First-principles data

Ta8Ir [I4/mmm] was studied in r2SCAN, where its lattice constant a equals 9.727 Å and its lattice parameter c equals 3.321 Å.

Within r2SCAN, Ga substituting for Fe (next to 8 Fe) in Fe11Si5 [Pm-3m] (1 in 22) is found to have a lattice constant a of 5.528 Å, a ⟨d⟩ from the doped site to its 8 NNs of 2.406 Å and a ΔV/V (per-atom volumes) of -0.412 %.

Within r2SCAN, Au3CuSn4 [P-3m1, No. 164] is found to have a lattice constant a of 4.308 Å and a lattice parameter c of 21.73 Å.

A vanadium-for-tantalum substitution in HfTaSnSe6 [P3m1, No. 156] (on 1 of 4 sublattice sites) was studied in r2SCAN+D3(BJ) (remark: doubtful: the cell may not be fully relaxed), where its lattice constant a equals 3.690 Å, its lattice parameter c equals 18.61 Å, its ⟨d⟩ from the doped site to its 6 NNs equals 2.578 Å and its ΔV/V (per-atom volumes) equals -0.312 %.

An iodine-for-tellurium substitution (site 1 of 2) in La8GeP3Te4 [R-3m, No. 166] (on 1 of 8 sublattice sites) was studied in r2SCAN, where its lattice constant a equals 8.791 Å, its lattice parameter c equals 22.50 Å, its ⟨d⟩ from the doped site to its 6 NNs equals 3.356 Å and its ΔV/V (per-atom volumes) equals 0.193 %.

Within PBEsol, a gallium-for-indium substitution in Np2Pd2In [P4/mbm, No. 127] (on 1 of 6 sublattice sites) (remark: not the ground state) is found to have a lattice constant a of 7.410 Å, a lattice parameter c of 3.830 Å, a ⟨d⟩ from the doped site to its 4 NNs of 2.877 Å and a ΔV/V (per-atom volumes) of -1.010 %.

A zinc-for-indium substitution in Mg2InGa [P4/mmm, No. 123] (25% Zn-doped) was studied in r2SCAN (remark: doubtful: the k-mesh, or the interpolation on it, may be too coarse), where its lattice constant a equals 3.093 Å, its lattice parameter c equals 8.346 Å, its ⟨d⟩ from the doped site to its 12 NNs equals 3.103 Å and its ΔV/V (per-atom volumes) equals -3.308 %.

Within r2SCAN, Sc2TaRh9 [P4/mmm] is found to have a lattice constant a of 3.884 Å and a lattice parameter c of 11.67 Å.

Within r2SCAN, a gallium-for-indium substitution in InAlB4N6 [P3m1, No. 156] (on 1 of 4 sublattice sites) is found to have a lattice constant a of 2.790 Å, a lattice parameter c of 14.11 Å, a ⟨d⟩ from the doped site to its 4 NNs of 1.921 Å and a ΔV/V (per-atom volumes) of -1.511 %.

Within r2SCAN, a carbon-for-nitrogen substitution (next to 2 Ti and 2 Zr) in ZrTi2N4 [Cmcm, No. 63] (on 1 of 24 sublattice sites) is found to have a lattice constant a of 2.985 Å, a b of 9.794 Å, a lattice parameter c of 9.983 Å, a ⟨d⟩ from the doped site to its 4 NNs of 2.097 Å and a ΔV/V (per-atom volumes) of 0.460 %.

Measurements on Hf2Ge (I4/mcm) find a = 6.596, c = 5.291 Å (polycrystal, X-ray powder diffraction). Hf2Ge [I4/mcm, No. 140] was studied in r2SCAN, where its lattice constant a equals 6.596 Å and its lattice parameter c equals 5.266 Å.

Within r2SCAN, ScPdSi [P31m, No. 157] is found to have a lattice constant a of 6.565 Å and a lattice parameter c of 3.942 Å.

Within r2SCAN, a rhenium-for-silicon substitution in wurtzite-stannite MgCu2SiSe4 (on 1 of 4 sublattice sites) is found to have a lattice constant a of 7.981 Å, a b of 6.794 Å, a lattice parameter c of 6.532 Å, a ⟨d⟩ from the doped site to its 4 NNs of 2.387 Å and a ΔV/V (per-atom volumes) of 0.779 %.

Within r2SCAN+D3(BJ), Bi substituting for Te (site 2 of 4) in HfTiSe2Te2 [P3m1] (1 in 12) is found to have a lattice constant a of 3.746 Å, a lattice parameter c of 25.85 Å, a ⟨d⟩ from the doped site to its 3 NNs of 2.940 Å and a ΔV/V (per-atom volumes) of -0.060 %.

Within PBEsol, a (10-10) film of MgZrAl (about 14 Å thick (on the ordered crystal's own axes)) is found to have a lattice constant a of 3.284 Å, a b of 7.855 Å, a mean nearest-neighbour (NN) spacing of 2.838 Å and a distance between the outermost atomic planes of 11.79 Å.

Nb substituting for Zn in ZnTa2O6 [P42/mnm] (1 in 4) was studied in r2SCAN, where its lattice constant a equals 4.768 Å, its lattice parameter c equals 9.200 Å, its ⟨d⟩ from the doped site to its 6 NNs equals 2.122 Å and its ΔV/V (per-atom volumes) equals 1.352 %.